Simulation summary

Crystal, Symmetry, Functional, Mean atomic volume [Å3/atom], measured
Rh8GeSb2, Immm, r2SCAN, 15.6, -
Pd5Ca, P6/mmm, r2SCAN, 17.9, volume 16.15 Å³/atom (diffraction)
Ca4NiGa3, Pmm2, r2SCAN, 25.1, -
Sr2CaCu3O6, P4/mmm, r2SCAN+U, 13.7, -
ZnPt8Rh2, C2/m, r2SCAN, 14.8, -
Ga2ZnV6, P-1, r2SCAN, 13.9, -
Sn2PtRuNb2, I-42d, r2SCAN, 19.9, -
Bi4HfScCa2, P2/m, r2SCAN+rVV10, 29.6, -
MnCr4V3, P4/mmm, r2SCAN, 12.9, -
PtNiSr, P63/mmc, r2SCAN, 21.6, -
Y2Pt3Cu, P63/mmc, r2SCAN, 18.1, -
BaAu2GeSeS3, P1, r2SCAN+rVV10, 25.4, -
Pd2Y4O, P21/m, r2SCAN, 23.6, -
InAuZrMg, Pmmm, r2SCAN, 20.1, -
Pb2MgNpO6, C2/m, r2SCAN+U, 14.0, -
Np2O3Cl4, P-1, r2SCAN+rVV10, 21.1, -
CuPt2Pd3, P4/mmm, r2SCAN, 14.5, -
YIn2Bi, P4/mmm, r2SCAN+rVV10, 26.2, -
Al3AgFe2, P4/mmm, r2SCAN, 13.4, -
CsGeF5, Imma, r2SCAN, 18.2, -
KNb2PS10, Pca21, r2SCAN+rVV10, 23.2, -
MnSrF6, Fm-3m, r2SCAN+U, 18.7, -
AgNa4Br5, Immm, r2SCAN+rVV10, 25.2, -
Fe9Sc2Y, R-3m, r2SCAN, 14.7, -
InCu2Ca, Pnma, r2SCAN, 20.3, -
In4La9C, I4/m, r2SCAN, 32.5, -
NpScLi2S4, P2/m, r2SCAN, 19.8, -
GaPtTi, P63/mmc, r2SCAN, 15.3, -
AuSc2Si3, Fmmm, r2SCAN, 17.7, -
ZnIrCoFe, F-43m, r2SCAN, 12.6, -
Zr5Ge2, C2/c, r2SCAN, 21.1, -
Ag2Se2O7, P-1, r2SCAN, 14.3, -